## scheelite-type SrMoO4 [I41/a]
r2SCAN meta-GGA results
cell length a: 5.412 Å
unit-cell edge length c: 11.98 Å
experimental value: a = 5.394, c = 12.019 Å (scheelite, laboratory powder x-ray diffraction)

## Rb3B2Ta3O12 [P-62m]
DFT (PBEsol) results
V/N: 13.4 A^3/atom